{"formula": "α-glycine (C₂H₅O₂N)", "xc": "r²SCAN+D4", "electric field gradient Vzz at the N site [10²¹ V/m²]": 2.68, "EFG asymmetry parameter η at N": 0.53, "highest nuclear quadrupole resonance frequency of nitrogen-14 [MHz]": 1.170}
{"formula": "CaCu₂O₃", "sg": "Pmmn", "xc": "rev-vdW-DF2", "net spin moment [μB/atom]": 0.0}
{"formula": "LiAlSi₂O₆", "sg": "P4₃", "xc": "DFT (r2SCAN)", "formation energy [eV per atom]": -3.0, "observed": "LiAlSi2O6 (α-spodumene, C2/c): formation enthalpy -3.1573 eV/atom (298 K)"}
{"formula": "Li₃MgPd₂Ge₂", "sg": "I4̄2d", "xc": "DFT (r2SCAN)", "principal plasma energy ratio ħω_p,mid/ħω_p,max": 0.99}
{"formula": "LiSmSe2", "sg": "P3m1", "xc": "the free ion's multiplets", "free-ion μ_eff of the f ion at 300 K [μB]": 1.6}
{"formula": "BaLaCrS₄", "sg": "I4mm", "xc": "r²SCAN+rVV10", "vertical energy spacing from the valence band edge to the next band below [eV]": 0.01, "smallest splitting between the lowest and next conduction bands near the conduction band minimum [eV]": 0.13, "minimum VB1–VB2 splitting over states near the VBM [eV]": 0.00}
{"formula": "orthorhombic GeS", "xc": "DFT (PBEsol)", "atomic volume [Å³/atom]": 20, "observed": "volume 20.48 Å³/atom (diffraction)"}
{"formula": "Na₂SnAs₂", "sg": "Cmc2₁", "xc": "r²SCAN+rVV10", "atomic volume [Å³/atom]": 25}